orthorhombic GeS (#62), ultrathin sheet, thickness 1 layer | HSE06@PBE | E_vac − E_VBM 5.27 eV [observed: GeS (orthorhombic (GeS-type, Pnma)): ionisation energy 5.7 eV (photoemission)]
MgCdCl4 (C2/m), sheet, 1 layer | PBEsol+D3 | E_vac − E_VBM 7.96 eV
cubic GaSb, (110) face, thickness t = 4.3 Å | GGA-PBEsol | E_vac − E_VBM 4.82 eV [observed: ionisation energy 4.91 eV ((110) face)]
YCl₃ (#12), ultrathin sheet, 2L | rVV10 | E_vac − E_VBM 8.33 eV
GeSb₂Se₂Te₂ (#160), ultrathin sheet, 2L | r2SCAN+rVV10 (remark: doubtful) | E_vac − E_VBM 5.20 eV
InGaAlP₃ (#8), (010) face, thickness t = 4.0 Å | HSE06@PBE | E_vac − E_VBM 6.16 eV
Al₂CTe (#160), (112̄0) face, thickness t = 3.6 Å | GGA-PBEsol | E_vac − E_VBM 5.06 eV
GaAlS₃ (#12), (001) face, thickness t = 6.9 Å | GGA-PBE | E_vac − E_VBM 6.65 eV
zinc-blende AlN, (110) face, thickness t = 4.6 Å | LDA | E_vac − E_VBM 5.29 eV [observed: AlN (P63mc): ionisation energy 9.5 eV (air-exposed epitaxial film, unchanged after sputter and anneal, synchrotron ARUPS)]
Hg₂Zn₃SeTe₄ (#44), (010) face, thickness t = 6.5 Å | PBE+D3 | E_vac − E_VBM 4.82 eV
Cd₂SSe (#156), (112̄0) face, thickness t = 6.4 Å | HSE06@PBE | E_vac − E_VBM 6.56 eV
wurtzite InSb, (101̄0) face, thickness t = 15.9 Å | GGA-PBEsol | E_vac − E_VBM 4.52 eV [observed: InSb (F-43m): ionisation energy 4.8 eV (photoemission threshold)]
Y₂ScInN₄ (#12), (010) face, thickness t = 6.7 Å | GGA-PBEsol | E_vac − E_VBM 3.74 eV
SnBiSbTe4 (R3m), sheet, 1 layer | HSE03 (remark: doubtful) | E_vac − E_VBM 5.10 eV
In₂AlP₂As (#156), (112̄0) face, thickness t = 6.1 Å | LDA | E_vac − E_VBM 5.48 eV
MgBrI (#156), ultrathin sheet, 2L | LDA | E_vac − E_VBM 6.25 eV